Relaxed structures from a DFT study of interstitial Mo in C (Fd-3m)

They can include metastable forms and reference structures, such as a clean host or a free molecule. Learned potentials proposed many of the starting structures, and made any amorphous part.

A periodic cell (C280Mo, charge -2), relaxed in r2SCAN with forces of up to 0.19 eV/Å left:
281
Lattice="0 -7.1195 10.6792 -7.1195 -10.6792 0 10.6792 0 -7.1195" pbc="T T T"
C 4.004 -10.226 -6.674
C 9.346 -1.325 -6.679
C 3.12 -9.334 -5.786
C 4.901 -7.559 -5.783
C 6.689 -5.781 -5.79
C 8.49 -4.002 -5.815
C 8.466 -0.43 -5.793
C 5.886 -3.103 -4.972
C 2.236 -10.22 -4.899
C 4.009 -8.444 -4.893
C 5.791 -6.665 -4.887
C 7.627 -4.89 -4.938
C 9.356 -3.106 -4.894
C 7.596 -1.315 -4.911
C 5.227 -1.981 -4.249
C 6.79 -4.002 -4.084
C 3.128 -11.108 -4.004
C 1.354 -9.322 -4.008
C 4.899 -9.333 -4.001
C 3.118 -7.552 -4.002
C 6.684 -7.559 -3.998
C 4.912 -5.756 -3.989
C 8.491 -2.207 -4.012
C 6.739 -0.38 -4.007
Mo 3.96 -2.946 -3.287
C 5.983 -4.899 -3.188
C 2.25 -11.994 -3.116
C 0.487 -10.191 -3.117
C 4.013 -10.221 -3.113
C 2.229 -8.444 -3.114
C 5.787 -8.444 -3.111
C 0.399 -6.712 -3.119
C 3.998 -6.662 -3.092
C 7.602 -6.692 -3.112
C 2.131 -4.971 -3.128
C 7.633 -3.087 -3.134
C 5.882 -1.259 -3.127
C 5.427 -3.872 -2.358
C 3.129 -12.893 -2.223
C -2.222 -11.126 -2.229
C 1.376 -11.086 -2.223
C 4.9 -11.116 -2.223
C -0.451 -9.348 -2.223
C 3.126 -9.33 -2.221
C 1.291 -7.6 -2.219
C 4.894 -7.553 -2.221
C 2.998 -5.88 -2.191
C -0.467 -5.798 -2.224
C 6.74 -5.801 -2.24
C 1.301 -4.017 -2.218
C 8.484 -3.993 -2.228
C 6.789 -2.143 -2.223
C 4.185 -4.17 -2.055
C 2.895 -2.081 -2.015
C 2.245 -13.784 -1.332
C 0.509 -11.966 -1.339
C 4.015 -12.006 -1.332
C -1.339 -10.236 -1.331
C 2.246 -10.216 -1.332
C 5.788 -10.229 -1.335
C -3.117 -8.457 -1.332
C 0.422 -8.474 -1.33
C 4.007 -8.448 -1.33
C 7.566 -8.45 -1.338
C -1.348 -6.683 -1.333
C 2.152 -6.74 -1.322
C 5.778 -6.655 -1.347
C 0.42 -4.907 -1.331
C 7.602 -4.893 -1.331
C 2.129 -3.104 -1.258
C 5.98 -3.041 -1.329
C 3.972 -1.308 -1.291
C 3.755 -5.064 -1.16
C 6.672 -7.551 -0.452
C 4.906 -2.239 -0.47
C 3.125 -14.677 -0.442
C 1.365 -12.888 -0.437
C 4.901 -12.901 -0.446
C -4.007 -11.091 -0.405
C -0.436 -11.118 -0.447
C 3.128 -11.115 -0.441
C -2.228 -9.342 -0.437
C 1.33 -9.349 -0.44
C 4.898 -9.34 -0.444
C -4.003 -7.565 -0.444
C -0.459 -7.573 -0.438
C 3.095 -7.585 -0.432
C -2.227 -5.788 -0.446
C 1.293 -5.805 -0.426
C 4.855 -5.807 -0.419
C 8.47 -5.78 -0.446
C -0.454 -4.008 -0.445
C 6.738 -3.984 -0.427
C 1.268 -2.225 -0.391
C 2.995 -4.036 -0.347
C 4.013 -13.792 0.445
C -1.336 -12.019 0.437
C 5.789 -12.014 0.443
C 0.444 -10.236 0.449
C 4.012 -10.232 0.448
C 5.786 -8.45 0.443
C -3.113 -6.677 0.445
C 7.566 -6.664 0.435
C -1.325 -4.897 0.435
C 5.775 -4.878 0.427
C 9.35 -4.885 0.447
C 3.991 -3.133 0.437
C 0.48 -13.787 0.464
C 2.242 -12.008 0.451
C -3.121 -10.217 0.465
C -1.342 -8.458 0.451
C 2.219 -8.467 0.456
C -4.893 -8.448 0.45
C 0.426 -6.687 0.456
C 3.993 -6.7 0.473
C 2.151 -4.907 0.513
C 0.406 -3.109 0.477
C 2.21 -1.327 0.463
C 1.351 -14.675 1.341
C -4.012 -12.903 1.332
C -0.441 -12.902 1.33
C 3.126 -12.901 1.337
C -5.787 -11.114 1.344
C -2.228 -11.122 1.331
C 1.337 -11.126 1.337
C 4.902 -11.124 1.334
C 3.114 -9.35 1.342
C -4.003 -9.331 1.347
C -0.447 -9.348 1.337
C 6.678 -9.339 1.327
C -2.225 -7.564 1.341
C 1.329 -7.573 1.343
C 4.889 -7.575 1.345
C 8.453 -7.557 1.325
C -0.448 -5.792 1.342
C 6.67 -5.773 1.319
C 10.227 -5.771 1.331
C 4.887 -4 1.326
C -0.455 -2.216 1.347
C 3.093 -5.793 1.358
C 1.292 -4.01 1.376
C 4.004 -15.572 2.22
C -1.339 -13.791 2.215
C 2.235 -13.795 2.226
C -6.674 -12.005 2.23
C -3.12 -12.014 2.221
C 0.443 -12.016 2.219
C 4.013 -12.016 2.226
C -4.895 -10.224 2.231
C -1.342 -10.238 2.219
C 2.228 -10.24 2.229
C 5.791 -10.235 2.219
C 0.446 -8.463 2.229
C 4.006 -8.464 2.232
C -3.115 -8.448 2.233
C 7.572 -8.447 2.209
C -1.326 -6.681 2.23
C 2.218 -6.685 2.239
C 5.785 -6.667 2.212
C 9.338 -6.665 2.22
C 0.428 -4.899 2.249
C 3.999 -4.888 2.218
C 7.564 -4.887 2.217
C 2.215 -3.114 2.232
C 1.332 -16.457 3.106
C -0.449 -14.679 3.105
C 3.121 -14.689 3.106
C -5.784 -12.897 3.119
C -2.233 -12.904 3.107
C 1.334 -12.908 3.106
C 4.903 -12.909 3.109
C -4.006 -11.12 3.115
C -0.459 -11.127 3.101
C 3.119 -11.13 3.115
C 6.685 -11.124 3.103
C 1.334 -9.352 3.115
C -2.225 -9.345 3.115
C 4.902 -9.348 3.109
C 8.473 -9.34 3.091
C -0.438 -7.572 3.119
C 3.116 -7.569 3.12
C 6.682 -7.555 3.095
C -2.197 -5.791 3.11
C 1.33 -5.791 3.126
C 4.892 -5.769 3.097
C -0.446 -4.002 3.126
C 3.109 -4.002 3.114
C -1.336 -15.565 3.994
C 2.225 -15.573 3.997
C -3.12 -13.793 4
C 0.441 -13.795 3.997
C 4.006 -13.811 3.988
C -4.894 -12.009 4.005
C -1.347 -12.018 3.995
C 2.219 -12.026 3.989
C 5.793 -12.016 3.998
C -3.116 -10.232 4.004
C 0.422 -10.246 3.984
C 4.015 -10.241 4.004
C 7.609 -10.23 3.96
C -1.328 -8.464 4.006
C 2.231 -8.464 4.012
C 5.806 -8.445 3.976
C 0.45 -6.683 4.014
C 4.012 -6.65 3.979
C 7.568 -6.666 3.995
C -1.321 -4.894 4.01
C 2.224 -4.896 4.007
C 0.449 -3.11 4.008
C 6.742 -9.341 4.828
C 4.912 -7.52 4.847
C -0.441 -16.451 4.883
C -2.232 -14.685 4.888
C 1.331 -14.686 4.886
C -4.007 -12.902 4.892
C -0.463 -12.912 4.884
C 3.118 -12.941 4.861
C -2.23 -11.125 4.89
C 1.289 -11.135 4.852
C 4.906 -11.121 4.891
C -0.448 -9.353 4.89
C 3.131 -9.359 4.898
C -4.004 -9.338 4.894
C -2.207 -7.574 4.892
C 1.34 -7.575 4.903
C -0.436 -5.788 4.898
C 3.115 -5.783 4.891
C 1.337 -4.003 4.896
C 2.16 -10.283 5.745
C 4.063 -8.405 5.734
C -3.117 -15.576 5.782
C 0.444 -15.569 5.777
C -4.893 -13.793 5.783
C -1.349 -13.802 5.777
C 2.212 -13.809 5.778
C 3.978 -12.057 5.755
C -3.118 -12.015 5.782
C 0.412 -12.033 5.772
C -1.341 -10.238 5.781
C 0.441 -8.462 5.786
C -1.326 -6.677 5.785
C 2.23 -6.679 5.787
C 5.802 -6.65 5.772
C 0.452 -4.894 5.786
C 2.894 -11.335 6.525
C -2.229 -16.462 6.672
C -4.006 -14.686 6.672
C -0.47 -14.702 6.67
C 1.265 -12.962 6.673
C -2.233 -12.907 6.67
C -4.004 -11.123 6.672
C -0.459 -11.132 6.671
C 1.317 -9.36 6.685
C -2.228 -9.342 6.671
C -0.446 -7.563 6.672
C 3.129 -7.57 6.687
C 1.335 -5.784 6.675
C -3.112 -17.356 7.566
C -4.893 -15.576 7.564
C -1.349 -15.584 7.562
C -3.118 -13.798 7.561
C -1.346 -12.02 7.561
C -3.114 -10.233 7.559
C 0.431 -10.242 7.567
C -1.337 -8.451 7.559
C 2.161 -8.42 7.607
C 0.425 -6.656 7.567
C -2.227 -11.125 8.448
C -0.452 -9.342 8.45
C -4.006 -16.465 8.458
C -5.78 -14.685 8.452
C -2.233 -14.69 8.455
C -4.003 -12.907 8.451
C 1.292 -7.524 8.458
C -4.89 -13.797 9.341
C -3.113 -12.017 9.338
C -1.331 -10.233 9.332
C -4.902 -17.339 9.354
C 0.417 -8.443 9.356
C -5.786 -16.454 10.238
C -0.456 -7.553 10.234

A periodic cell (C128Mo, charge -3, net moment 1 μB), relaxed in HSE06 with forces of up to 0.38 eV/Å left:
129
Lattice="7.1195 -7.1195 0 7.1195 0 7.1195 0 -7.1195 7.1195" pbc="T T T"
C 4.904 -4.004 1.334
C 3.127 -2.25 1.313
C 6.718 -5.773 1.374
C 1.365 -0.448 1.357
C 7.571 -8.458 2.226
C 5.796 -6.674 2.232
C 4.008 -4.898 2.222
C 2.224 -3.128 2.219
C 6.68 -7.561 3.115
C 4.9 -5.787 3.114
C 8.455 -5.782 3.119
C 3.117 -4.018 3.111
C 6.677 -4.006 3.114
C 4.902 -2.264 3.084
C 1.332 -2.245 3.115
C 3.043 -0.532 3.057
C 7.588 -10.226 3.992
C 9.301 -8.499 3.991
C 5.784 -8.444 3.995
C 11.028 -7.114 3.972
C 4.006 -6.674 4.003
C 7.561 -6.678 4.004
C 2.227 -4.9 4.009
C 5.784 -4.899 4.003
C 3.999 -3.136 3.997
C 4.768 -0.711 4.761
C 6.693 -9.33 4.887
C 4.897 -7.563 4.891
C 8.428 -7.589 4.892
C 3.12 -5.789 4.897
C 6.672 -5.786 4.893
C 1.347 -4.007 4.901
C 4.894 -4.013 4.89
C 8.426 -3.98 4.884
C 3.091 -2.266 4.899
C 6.679 -2.24 4.889
C 9.958 -5.662 5.042
C 5.8 -10.221 5.726
C 7.628 -12 5.825
C 9.337 -10.249 5.78
C 4.004 -8.457 5.779
C 7.557 -8.456 5.776
C 11.109 -8.522 5.791
C 2.24 -6.68 5.796
C 5.78 -6.676 5.782
C 9.267 -6.705 5.793
C 4.005 -4.898 5.783
C 7.55 -4.894 5.784
C 5.782 -3.122 5.78
C 10.673 -4.967 5.962
C 6.692 -11.111 6.67
C 4.893 -9.359 6.652
C 8.458 -9.338 6.671
C 3.126 -7.569 6.677
C 6.668 -7.568 6.673
C 10.252 -7.559 6.655
C 1.382 -5.778 6.712
C 4.895 -5.785 6.672
C 8.416 -5.801 6.695
C 3.117 -4.005 6.674
C 6.671 -4.007 6.668
C 10.16 -3.962 6.736
C 4.893 -2.238 6.672
C 8.453 -2.228 6.67
C 6.747 -0.546 6.754
C 12.249 -5.881 6.883
C 11.125 -10.218 7.544
C 7.619 -13.817 7.616
C 5.833 -11.984 7.621
C 9.36 -12.016 7.58
C 4 -10.247 7.555
C 7.566 -10.22 7.562
C 2.232 -8.463 7.565
C 5.775 -8.457 7.559
C 12.914 -8.481 7.577
C 9.35 -8.439 7.557
C 4.004 -6.673 7.566
C 7.549 -6.669 7.567
C 11.175 -6.682 7.58
C 5.78 -4.886 7.552
C 9.309 -4.885 7.598
C 7.564 -3.12 7.564
C 10.234 -9.329 8.443
C 6.686 -5.783 8.439
C 4.881 -3.963 8.406
C 6.677 -2.217 8.44
C 8.458 -11.116 8.457
C 6.672 -9.337 8.454
C 4.889 -7.557 8.456
C 8.452 -7.555 8.455
C 12.022 -7.576 8.467
C 3.116 -5.777 8.452
C 10.244 -5.781 8.454
C 8.446 -4.019 8.465
C 11.094 -11.964 9.273
C 5.78 -10.247 9.332
C 9.332 -10.216 9.337
C 12.922 -10.187 9.296
C 3.989 -8.492 9.307
C 11.128 -8.435 9.331
C 9.343 -6.669 9.35
C 5.788 -6.623 9.326
C 7.583 -4.888 9.333
C 9.348 -13.8 9.351
C 7.581 -12.016 9.362
C 7.553 -8.435 9.351
C 4.996 -5.54 10.009
C 10.217 -11.102 10.219
C 8.445 -9.331 10.234
C 11.999 -9.3 10.198
C 10.235 -7.56 10.232
C 6.773 -3.932 10.152
C 6.657 -7.543 10.26
C 8.45 -5.787 10.253
C 12.846 -11.696 10.8
C 9.294 -11.991 11.113
C 7.551 -10.228 11.126
C 11.094 -10.165 11.081
C 5.79 -8.518 11.102
C 9.347 -8.455 11.129
C 7.583 -6.693 11.185
C 12.135 -10.909 11.761
Mo 11.985 -12.895 11.999
C 10.225 -9.333 12.009
C 8.478 -7.588 12.022
C 6.885 -5.911 12.254
C 9.32 -10.206 12.912
C 7.58 -8.487 12.915
C 13.208 -13.742 13.229

A periodic cell (C128Mo, charge -2, net moment 2 μB), relaxed in HSE06 with forces of up to 0.26 eV/Å left:
129
Lattice="7.1195 -7.1195 0 7.1195 0 7.1195 0 -7.1195 7.1195" pbc="T T T"
C 4.905 -4.005 1.332
C 3.127 -2.249 1.311
C 6.719 -5.773 1.375
C 1.361 -0.449 1.354
C 7.57 -8.459 2.227
C 5.796 -6.674 2.232
C 4.011 -4.898 2.221
C 2.228 -3.128 2.22
C 3.046 -0.537 3.043
C 6.679 -7.562 3.115
C 4.9 -5.787 3.114
C 8.45 -5.783 3.114
C 3.119 -4.019 3.112
C 6.676 -4.007 3.113
C 4.903 -2.266 3.083
C 1.334 -2.243 3.115
C 3.941 -0.007 3.937
C 7.59 -10.225 3.996
C 9.306 -8.497 3.992
C 5.785 -8.444 3.996
C 4.006 -6.674 4.003
C 7.56 -6.678 4.004
C 2.228 -4.9 4.01
C 5.784 -4.899 4.003
C 4 -3.136 3.997
C 4.767 -0.722 4.763
C 6.696 -9.327 4.888
C 4.897 -7.563 4.892
C 8.436 -7.583 4.892
C 3.121 -5.789 4.898
C 6.671 -5.787 4.894
C 1.349 -4.005 4.902
C 4.894 -4.014 4.891
C 8.417 -3.98 4.883
C 3.09 -2.268 4.9
C 6.678 -2.242 4.89
C 9.947 -5.667 5.021
C 5.803 -10.213 5.734
C 7.629 -11.993 5.827
C 9.337 -10.248 5.783
C 4.004 -8.455 5.779
C 7.562 -8.452 5.778
C 11.104 -8.524 5.795
C 2.24 -6.679 5.797
C 5.781 -6.675 5.783
C 9.269 -6.697 5.801
C 4.005 -4.898 5.785
C 7.548 -4.894 5.786
C 5.781 -3.123 5.781
C 10.679 -4.868 5.859
C 6.691 -11.11 6.672
C 4.895 -9.353 6.653
C 8.459 -9.337 6.672
C 3.126 -7.567 6.677
C 6.671 -7.565 6.674
C 10.251 -7.559 6.661
C 1.381 -5.777 6.713
C 4.896 -5.785 6.673
C 8.418 -5.799 6.698
C 3.117 -4.006 6.675
C 6.669 -4.007 6.67
C 10.155 -3.943 6.732
C 4.891 -2.24 6.675
C 8.45 -2.227 6.672
C 6.75 -0.555 6.749
C 12.26 -5.897 6.893
C 11.124 -10.221 7.547
C 7.618 -13.816 7.614
C 5.835 -11.987 7.622
C 9.36 -12.015 7.579
C 4.004 -10.242 7.552
C 7.566 -10.219 7.562
C 2.232 -8.462 7.564
C 5.779 -8.454 7.559
C 12.913 -8.485 7.579
C 9.349 -8.441 7.561
C 4.005 -6.673 7.566
C 7.551 -6.668 7.57
C 11.176 -6.69 7.585
C 5.78 -4.886 7.555
C 9.314 -4.889 7.595
C 7.564 -3.121 7.565
C 10.233 -9.331 8.446
C 6.688 -5.782 8.441
C 4.88 -3.967 8.413
C 6.678 -2.222 8.447
C 8.457 -11.116 8.456
C 6.673 -9.336 8.454
C 4.891 -7.557 8.454
C 8.452 -7.556 8.457
C 12.021 -7.58 8.469
C 3.114 -5.778 8.452
C 10.249 -5.783 8.452
C 8.452 -4.017 8.464
C 9.346 -13.8 9.347
C 11.089 -11.967 9.28
C 5.781 -10.248 9.33
C 9.331 -10.217 9.338
C 12.919 -10.193 9.303
C 3.993 -8.496 9.302
C 11.127 -8.439 9.334
C 9.345 -6.67 9.349
C 5.792 -6.624 9.324
C 7.586 -4.89 9.337
C 7.579 -12.016 9.36
C 7.552 -8.434 9.352
C 4.993 -5.55 10.015
C 10.212 -11.103 10.22
C 8.444 -9.331 10.235
C 12.002 -9.303 10.201
C 10.235 -7.56 10.232
C 6.771 -3.94 10.169
C 6.659 -7.543 10.261
C 8.454 -5.787 10.254
C 12.838 -11.714 10.818
C 9.274 -11.991 11.107
C 7.548 -10.228 11.125
C 11.091 -10.165 11.083
C 5.792 -8.524 11.103
C 9.345 -8.452 11.128
C 7.586 -6.693 11.184
C 12.117 -10.911 11.786
Mo 11.976 -12.914 12.011
C 10.221 -9.329 12.009
C 8.477 -7.587 12.023
C 6.882 -5.901 12.251
C 9.31 -10.202 12.911
C 7.58 -8.488 12.914
C 13.214 -13.749 13.22

A periodic cell (C128Mo, charge +1, net moment 1 μB), relaxed in DD-RSH-CAM with forces of up to 0.24 eV/Å left:
129
Lattice="7.1195 -7.1195 0 7.1195 0 7.1195 0 -7.1195 7.1195" pbc="T T T"
C 6.691 -5.766 1.316
C 1.292 -0.398 1.342
C 4.14 -4.153 1.494
C 2.915 -2.041 1.595
C 7.526 -8.428 2.226
C 5.753 -6.639 2.204
C 2.129 -3.091 2.302
C 3.76 -5.048 2.383
C 6.65 -7.53 3.099
C 4.847 -5.786 3.125
C 8.446 -5.763 3.103
C 6.69 -3.976 3.105
C 1.271 -2.206 3.147
C 4.895 -2.216 3.102
C 3.105 -0.4 3.142
C 2.999 -4.011 3.206
C 7.543 -10.217 4.003
C 5.776 -8.428 3.981
C 9.323 -8.434 4.01
C 3.99 -6.669 4.009
C 7.547 -6.65 3.99
C 5.753 -4.864 3.978
C 3.983 -3.116 4.002
C 2.163 -4.896 4.053
C 6.697 -9.321 4.851
C 4.89 -7.521 4.861
C 8.444 -7.545 4.885
C 3.097 -5.781 4.908
C 6.65 -5.759 4.87
C 10.225 -5.802 4.86
C 1.317 -3.994 4.902
C 4.877 -3.99 4.887
C 8.412 -4.002 4.858
C 3.106 -2.208 4.889
C 6.664 -2.217 4.893
C 4.885 -0.434 4.893
C 5.854 -10.202 5.724
C 4.052 -8.396 5.737
C 7.585 -12.003 5.762
C 9.342 -10.219 5.777
C 7.57 -8.429 5.769
C 11.113 -8.44 5.78
C 2.218 -6.674 5.793
C 9.324 -6.67 5.774
C 5.776 -6.641 5.767
C 3.991 -4.882 5.782
C 7.527 -4.886 5.768
C 5.766 -3.102 5.779
C 5.146 -9.159 6.501
C 10.035 -4.256 6.503
C 6.752 -11.107 6.611
C 8.47 -9.319 6.659
C 3.123 -7.544 6.688
C 6.697 -7.511 6.661
C 10.226 -7.549 6.668
C 1.338 -5.775 6.673
C 4.886 -5.765 6.668
C 8.39 -5.807 6.665
C 12.015 -5.763 6.677
C 3.11 -3.989 6.669
C 6.65 -3.993 6.667
C 4.882 -2.21 6.669
C 8.425 -2.228 6.688
C 6.664 -0.434 6.676
Mo 3.778 -10.014 7.356
C 5.917 -11.998 7.484
C 7.603 -10.203 7.543
C 5.853 -8.383 7.543
C 7.553 -13.776 7.563
C 9.344 -11.999 7.559
C 11.114 -10.22 7.559
C 2.165 -8.399 7.607
C 9.342 -8.438 7.559
C 12.885 -8.439 7.561
C 4.001 -6.654 7.566
C 7.543 -6.663 7.557
C 11.103 -6.663 7.576
C 9.248 -4.962 7.552
C 5.767 -4.881 7.561
C 7.532 -3.108 7.567
C 5.332 -10.92 8.259
C 8.465 -11.104 8.444
C 6.752 -9.27 8.447
C 10.23 -9.33 8.448
C 4.889 -7.543 8.446
C 11.997 -7.548 8.45
C 4.883 -3.99 8.45
C 8.437 -7.562 8.453
C 10.116 -5.868 8.472
C 3.109 -5.766 8.452
C 6.655 -5.773 8.451
C 8.414 -3.997 8.457
C 6.65 -2.208 8.453
C 9.331 -13.766 9.345
C 7.569 -11.993 9.333
C 11.115 -12 9.34
C 9.344 -10.219 9.339
C 12.886 -10.221 9.34
C 5.917 -10.142 9.335
C 7.585 -8.422 9.342
C 11.11 -8.443 9.341
C 5.772 -6.661 9.344
C 7.534 -4.89 9.349
C 3.986 -8.399 9.396
C 9.281 -6.715 9.355
C 10.229 -11.112 10.226
C 8.457 -9.333 10.234
C 12.005 -9.328 10.224
C 6.665 -7.555 10.233
C 10.216 -7.569 10.24
C 4.884 -5.772 10.232
C 8.416 -5.788 10.247
C 6.655 -3.991 10.232
C 11.112 -13.782 11.122
C 9.331 -12.005 11.107
C 12.892 -12.004 11.121
C 7.553 -10.223 11.115
C 11.121 -10.226 11.114
C 9.337 -8.453 11.133
C 5.773 -8.446 11.124
C 7.54 -6.673 11.132
C 12.009 -11.106 12.003
C 10.243 -9.348 12.004
C 8.447 -7.563 12.023
C 6.666 -5.774 12.015
C 12.893 -13.785 12.906
C 11.106 -12.056 12.859
C 9.284 -10.267 12.859
C 7.55 -8.448 12.907

A periodic cell (C128Mo, charge -1, net moment 1 μB), relaxed in DD-RSH-CAM with forces of up to 0.14 eV/Å left:
129
Lattice="7.1195 -7.1195 0 7.1195 0 7.1195 0 -7.1195 7.1195" pbc="T T T"
C 6.706 -5.774 1.313
C 1.292 -0.401 1.33
C 4.154 -4.153 1.494
C 2.89 -2.056 1.546
C 7.526 -8.428 2.224
C 5.754 -6.636 2.204
C 2.126 -3.087 2.287
C 3.748 -5.047 2.386
C 6.648 -7.531 3.098
C 4.839 -5.781 3.12
C 8.452 -5.766 3.105
C 6.706 -3.973 3.114
C 1.273 -2.212 3.143
C 4.893 -2.229 3.085
C 3.108 -0.409 3.136
C 2.995 -4.024 3.198
C 7.544 -10.216 3.997
C 5.774 -8.428 3.983
C 9.322 -8.437 4.005
C 3.991 -6.664 4.004
C 7.547 -6.651 3.991
C 5.754 -4.864 3.975
C 3.981 -3.122 3.99
C 2.158 -4.893 4.053
C 6.698 -9.331 4.849
C 4.882 -7.519 4.859
C 8.445 -7.546 4.886
C 3.093 -5.781 4.906
C 6.648 -5.758 4.871
C 10.227 -5.796 4.868
C 1.316 -3.995 4.899
C 4.875 -3.991 4.882
C 8.412 -3.99 4.86
C 3.107 -2.21 4.882
C 6.659 -2.216 4.889
C 4.882 -0.432 4.891
C 5.853 -10.203 5.722
C 4.047 -8.4 5.739
C 7.587 -12 5.76
C 9.342 -10.219 5.774
C 7.568 -8.43 5.77
C 11.11 -8.438 5.778
C 2.218 -6.676 5.793
C 9.322 -6.665 5.777
C 5.774 -6.643 5.768
C 3.99 -4.883 5.78
C 7.526 -4.884 5.767
C 5.763 -3.102 5.776
C 5.176 -9.114 6.452
C 10.011 -4.204 6.516
C 6.758 -11.111 6.609
C 8.473 -9.319 6.659
C 3.118 -7.558 6.685
C 6.698 -7.509 6.67
C 10.226 -7.542 6.67
C 1.338 -5.777 6.67
C 4.882 -5.768 6.667
C 8.392 -5.803 6.671
C 12.012 -5.744 6.689
C 3.11 -3.99 6.667
C 6.649 -3.993 6.667
C 4.88 -2.208 6.667
C 8.423 -2.226 6.685
C 6.659 -0.43 6.675
Mo 3.902 -10.058 7.401
C 5.946 -11.999 7.495
C 7.607 -10.202 7.542
C 5.853 -8.383 7.543
C 9.246 -4.946 7.547
C 7.556 -13.779 7.566
C 9.345 -12.002 7.558
C 11.113 -10.219 7.559
C 2.153 -8.408 7.604
C 9.342 -8.434 7.559
C 12.882 -8.436 7.561
C 3.997 -6.663 7.563
C 7.544 -6.658 7.556
C 11.1 -6.65 7.582
C 5.763 -4.882 7.56
C 7.531 -3.106 7.566
C 5.386 -10.966 8.308
C 8.468 -11.105 8.444
C 10.229 -9.327 8.449
C 4.885 -7.554 8.445
C 11.995 -7.542 8.45
C 6.758 -9.269 8.451
C 8.435 -7.559 8.455
C 10.114 -5.858 8.483
C 3.109 -5.771 8.451
C 6.651 -5.775 8.451
C 4.881 -3.991 8.45
C 8.41 -3.997 8.457
C 6.649 -2.207 8.452
C 9.331 -13.772 9.343
C 7.577 -11.997 9.337
C 11.113 -12.002 9.341
C 5.947 -10.155 9.34
C 9.345 -10.218 9.341
C 12.883 -10.22 9.341
C 7.588 -8.42 9.339
C 11.109 -8.44 9.342
C 5.764 -6.665 9.343
C 7.527 -4.888 9.347
C 3.967 -8.417 9.377
C 9.277 -6.713 9.352
C 10.229 -11.111 10.231
C 8.458 -9.33 10.236
C 12.001 -9.328 10.227
C 6.661 -7.557 10.232
C 10.212 -7.566 10.241
C 4.881 -5.774 10.233
C 8.409 -5.788 10.247
C 6.651 -3.992 10.234
C 11.104 -13.782 11.122
C 9.331 -12.003 11.112
C 12.884 -12.003 11.124
C 7.556 -10.226 11.119
C 11.117 -10.223 11.122
C 5.765 -8.45 11.117
C 9.338 -8.453 11.135
C 7.535 -6.673 11.132
C 12.004 -11.105 12.013
C 10.237 -9.346 12.017
C 8.442 -7.563 12.022
C 6.661 -5.772 12.016
C 12.885 -13.777 12.91
C 11.087 -12.036 12.876
C 9.272 -10.265 12.866
C 7.542 -8.448 12.907

A periodic cell (C128Mo, charge -3, net moment 1 μB), relaxed in DD-RSH-CAM with forces of up to 0.39 eV/Å left:
129
Lattice="7.1195 -7.1195 0 7.1195 0 7.1195 0 -7.1195 7.1195" pbc="T T T"
C 4.905 -4.004 1.334
C 3.127 -2.25 1.312
C 6.717 -5.773 1.374
C 1.364 -0.447 1.356
C 7.57 -8.458 2.226
C 5.796 -6.674 2.232
C 4.009 -4.898 2.222
C 2.224 -3.129 2.219
C 6.679 -7.561 3.115
C 4.9 -5.787 3.114
C 8.455 -5.781 3.119
C 3.118 -4.018 3.111
C 6.677 -4.006 3.114
C 4.903 -2.263 3.084
C 1.332 -2.246 3.115
C 3.045 -0.531 3.058
C 7.588 -10.226 3.992
C 9.301 -8.498 3.99
C 5.784 -8.444 3.995
C 11.029 -7.114 3.972
C 4.006 -6.674 4.003
C 7.561 -6.678 4.004
C 2.227 -4.9 4.009
C 5.784 -4.899 4.003
C 3.999 -3.136 3.996
C 4.768 -0.71 4.761
C 6.693 -9.33 4.888
C 4.897 -7.563 4.891
C 8.429 -7.588 4.892
C 3.12 -5.789 4.897
C 6.672 -5.786 4.893
C 1.347 -4.007 4.901
C 4.894 -4.013 4.89
C 8.426 -3.98 4.884
C 3.091 -2.266 4.899
C 6.678 -2.24 4.888
C 9.959 -5.662 5.043
C 5.799 -10.221 5.724
C 7.628 -12 5.824
C 9.337 -10.249 5.78
C 4.004 -8.456 5.779
C 7.558 -8.455 5.775
C 11.11 -8.522 5.79
C 2.24 -6.68 5.796
C 5.78 -6.676 5.782
C 9.268 -6.705 5.792
C 4.005 -4.898 5.783
C 7.55 -4.895 5.784
C 5.782 -3.123 5.78
C 10.673 -4.967 5.961
C 6.692 -11.112 6.669
C 4.892 -9.359 6.652
C 8.458 -9.338 6.67
C 3.126 -7.569 6.677
C 6.669 -7.567 6.673
C 10.253 -7.558 6.654
C 1.381 -5.777 6.711
C 4.896 -5.785 6.672
C 8.417 -5.802 6.694
C 3.117 -4.005 6.674
C 6.671 -4.008 6.667
C 10.161 -3.962 6.734
C 4.893 -2.239 6.672
C 8.452 -2.228 6.67
C 6.745 -0.545 6.751
C 12.25 -5.881 6.882
C 11.126 -10.218 7.544
C 7.618 -13.816 7.616
C 5.832 -11.985 7.62
C 9.36 -12.017 7.58
C 4 -10.247 7.554
C 7.566 -10.22 7.561
C 2.232 -8.463 7.564
C 5.775 -8.456 7.558
C 12.914 -8.481 7.576
C 9.351 -8.439 7.557
C 4.004 -6.673 7.566
C 7.549 -6.668 7.567
C 11.176 -6.682 7.58
C 5.78 -4.886 7.552
C 9.31 -4.884 7.598
C 7.563 -3.12 7.563
C 10.234 -9.329 8.443
C 6.686 -5.784 8.44
C 4.88 -3.964 8.406
C 6.676 -2.218 8.44
C 8.458 -11.116 8.457
C 6.672 -9.337 8.454
C 4.889 -7.557 8.456
C 8.452 -7.555 8.455
C 12.022 -7.576 8.467
C 3.116 -5.777 8.453
C 10.246 -5.78 8.453
C 8.446 -4.019 8.465
C 11.095 -11.965 9.274
C 5.779 -10.247 9.331
C 9.333 -10.216 9.337
C 12.922 -10.188 9.297
C 3.989 -8.492 9.307
C 11.129 -8.436 9.331
C 9.344 -6.669 9.35
C 5.788 -6.622 9.326
C 7.583 -4.888 9.334
C 9.348 -13.8 9.351
C 7.58 -12.016 9.362
C 7.553 -8.434 9.351
C 4.995 -5.54 10.011
C 10.218 -11.102 10.22
C 8.446 -9.332 10.234
C 11.999 -9.3 10.199
C 10.235 -7.56 10.232
C 6.772 -3.935 10.155
C 6.656 -7.542 10.261
C 8.451 -5.787 10.254
C 12.844 -11.696 10.802
C 9.295 -11.992 11.115
C 7.551 -10.228 11.127
C 11.094 -10.166 11.082
C 5.789 -8.517 11.103
C 9.347 -8.455 11.129
C 7.582 -6.693 11.186
C 12.133 -10.909 11.762
Mo 11.985 -12.896 12
C 10.225 -9.333 12.008
C 8.478 -7.588 12.022
C 6.885 -5.91 12.254
C 9.32 -10.206 12.912
C 7.579 -8.487 12.915
C 13.209 -13.741 13.228
